{"formula": "ordered NaTa0.5Nb0.5O3", "sg": "R3, no. 146", "case": "ε_biax = +2% in the (0001) plane", "xc": "SevenNet-l3i5 (machine-learned potential)", "atomic volume [A^3/atom]": 13.8}
{"formula": "hcp Ti", "xc": "PET-OMat-S (machine-learned potential)", "atomic volume [A^3/atom]": 17.3, "experimental value": "volume 17.66 Å³/atom (diffraction)"}
{"formula": "ordered InTe0.5S0.5", "sg": "P2/m, no. 10", "xc": "PET-MAD-S 1.6 (machine-learned potential)", "remark": "doubtful: it relaxed to a cell whose proportions differ from the given one's by over 8%", "atomic volume [A^3/atom]": 27.3}
{"formula": "ordered CdS0.4Se0.2Te0.4", "sg": "I-4m2, no. 119", "case": "under uniaxial strain of -2.4% in the [001] direction", "xc": "SevenNet-l3i5 (machine-learned potential)", "atomic volume [A^3/atom]": 30.6}
{"formula": "C3 Ge3 Sn2 V4", "sg": "P3m1, no. 156", "xc": "DFT-LDA", "atomic volume [A^3/atom]": 16.0}
{"formula": "4H-Si", "case": "ε_biax = +2% in the (11-20) plane", "xc": "CHGNet 0.3.0 (machine-learned potential)", "atomic volume [A^3/atom]": 20.9, "experimental value": "unstrained Si (Fd-3m): volume 20.02 Å³/atom (diffraction)"}
{"formula": "cinnabar-type HgO", "case": "under uniaxial strain of +0.75% in the [1-100] direction", "xc": "MACE-MPA-0+D3(BJ) (machine-learned potential)", "atomic volume [A^3/atom]": 16.9, "experimental value": "unstrained HgO (Imm2): volume 16.13 Å³/atom (diffraction)"}
{"formula": "ordered Sc0.75In0.25N", "sg": "P4/mmm, no. 123", "xc": "DFT (PBEsol)", "atomic volume [A^3/atom]": 11.5}
{"formula": "Al2 Bi1 O6 Y1", "sg": "I-42m, no. 121", "xc": "DFT (PBE)", "atomic volume [A^3/atom]": 10.7}
{"formula": "MgScGaSnN4", "sg": "Pm", "case": "+3.6% biaxial strain in the (100) plane", "xc": "PET-OMAD-S (machine-learned potential)", "atomic volume [A^3/atom]": 13.7}
{"formula": "ordered Zr0.5Ti0.5O2", "sg": "C2/m, no. 12", "xc": "r2SCAN meta-GGA", "atomic volume [A^3/atom]": 13.3}
{"formula": "N2 Si1 Zn1", "sg": "P3m1, no. 156", "case": "under uniaxial strain of +1% in the [0001] direction", "xc": "DFT (PBEsol)", "atomic volume [A^3/atom]": 10.5}
{"formula": "MgZnSe2", "sg": "P-4m2", "xc": "MACE-MPA-0+D3(BJ) (machine-learned potential)", "atomic volume [A^3/atom]": 24.4}
{"formula": "La4 Rh3", "sg": "I-43d, no. 220", "case": "ε_biax = +0.5% in the (110) plane", "xc": "MACE-MPA-0 (machine-learned potential)", "atomic volume [A^3/atom]": 26.2, "experimental value": "unstrained La4 Rh3 (I-43d): volume 25.70 Å³/atom (diffraction)"}
{"formula": "Sb2 Se2 Te1", "sg": "R3m, no. 160", "xc": "PET-MAD-S 1.6+D3(BJ) (machine-learned potential)", "atomic volume [A^3/atom]": 28.9, "experimental value": "volume 28.79 Å³/atom (diffraction)"}
{"formula": "Cd6 Se5 Te1", "sg": "R3, no. 146", "case": "under uniaxial strain of +2% in the [0001] direction", "xc": "DFT (PBEsol)", "atomic volume [A^3/atom]": 29.4}